{"compound": "AgScO2", "space_group": "P63/mmc, No. 194", "system": "(0001) biaxial strain, ε = +1%", "method": "rVV10", "calculated smallest direct gap [eV]": 2.778}
{"compound": "Ta2SrS5O", "space_group": "Cm, No. 8", "system": "+2% uniaxial deformation along [001], cell otherwise fixed", "method": "HSE06", "calculated smallest direct gap [eV]": 2.122}
{"compound": "LuTeCl", "space_group": "P4/nmm", "method": "HSE06", "calculated smallest direct gap [eV]": 1.353, "hole mass (harmonic mean over directions) [m_e]": 0.333}
{"compound": "4H-SnS2", "space_group": "P63mc", "system": "+3.38% shear strain between [1-100] and [0001]", "method": "HSE06+D3(BJ)", "calculated smallest direct gap [eV]": 2.405, "measured": "unstrained SnS2 (CdI2 type, P-3m1): smallest direct gap = 2.88 eV (single crystal, forbidden direct transitions, optical absorption)"}
{"compound": "wurtzite BeO", "system": "-1% [1-100] uniaxial strain", "method": "GW (G0W0@HSE06)", "calculated smallest direct gap [eV]": 11.27, "measured": "unstrained BeO (P63mc): band gap = 10.59 eV (ground-state structure, not zinc-blende; at Γ)"}
{"compound": "CaF2", "space_group": "Fm-3m", "method": "HISS", "calculated smallest direct gap [eV]": 10.89, "measured": "smallest direct gap = 12.1 eV (far-UV reflectance)"}
{"compound": "KBrF2", "space_group": "P63/mmc", "method": "GW (G0W0@r2SCAN)", "calculated smallest direct gap [eV]": 7.043}
{"compound": "TaCs3S2Se2", "space_group": "Fmm2, No. 42", "system": "(001) biaxial strain, ε = -2%", "method": "r2SCAN", "calculated smallest direct gap [eV]": 2.910}
{"compound": "Ga4SrO7", "space_group": "C2/c, No. 15", "system": "+1.5% [010] uniaxial strain", "method": "r2SCAN", "calculated smallest direct gap [eV]": 3.149}
{"compound": "TlSb2O4Br", "space_group": "P4/mmm, No. 123", "method": "evGW0@r2SCAN", "calculated smallest direct gap [eV]": 2.748, "median energy of the optical transitions [eV]": 6.509}
{"compound": "Cu2O", "space_group": "Pn-3m", "system": "at 8 GPa", "method": "HISS", "calculated smallest direct gap [eV]": 2.840, "measured": "Cu2O (Pn-3m) at ambient pressure: band gap = 2.2 eV (0 K)"}
{"compound": "GaSb4As5", "space_group": "Cm", "method": "AM05", "calculated smallest direct gap [eV]": 0.946}